First-principles data

| compound | symmetry | case | method | remark | result | measured |
|---|---|---|---|---|---|---|
| tetragonal MgCd2HgSe4 | No. 121 | ε_biax = -2.4% in the (001) plane | PET-MAD-S 1.6 (machine-learned potential) | without LO-TO splitting | highest optical phonon frequency at Γ 297 cm^-1 | - |
| orthorhombic Y2CuAgSn | No. 38 | at p = 6 GPa | DFT (r2SCAN) | - | longest center-to-vertex distance in the Ag coordination polyhedron 2.979 angstrom; volume change -6.750 % | - |
| cubic ScCuZnAl | No. 216 | - | DFT-PBEsol | without LO-TO splitting | highest optical phonon frequency at Γ 270 cm^-1 | - |
| SC16 gallium arsenide | - | ε_biax = +0.75% in the (111) plane | GFN1-xTB (tight binding) | - | cell volume per atom 22.3 Å³/atom | unstrained GaAs (F-43m): volume = 22.59 Å³/atom (diffraction) |
| LiTiRhSi | F-43m | - | rSCAN | - | calculated E_g 1.23 eV | - |
| rhombohedral Al4TeSeS2 | No. 160 | at p = 4 GPa | HSE06+D3(BJ) | - | calculated E_g 0.62 eV | - |
| ZnNb2B6 | P6/mmm | - | PET-OMat-S (machine-learned potential) | without LO-TO splitting | highest optical phonon frequency at Γ 868 cm^-1 | - |
| orthorhombic Pd2Pt3Ag4 | No. 42 | - | DFT (r2SCAN) | - | cell volume per atom 15.9 Å³/atom | - |
| tetragonal HfSe | No. 109 | - | DFT (r2SCAN) | - | cell volume per atom 19.4 Å³/atom | - |
| tetragonal Rh6CuNiAl4 | No. 139 | -2.25% biaxial (100) strain at constant perpendicular cell length | DFT (r2SCAN) | - | frequency of the lowest Γ-point optical mode (negative values denote imaginary frequencies) 90.10 cm^-1 | - |
| orthorhombic ordered AlAs0.75Sb0.25 | No. 25 | ε_biax = -0.5% in the (001) plane | DFT-PBEsol | - | cell volume per atom 24.3 Å³/atom | - |
| monoclinic CrAu5 | No. 12 | - | HISS | not the ground state | calculated E_g 0.00 eV | - |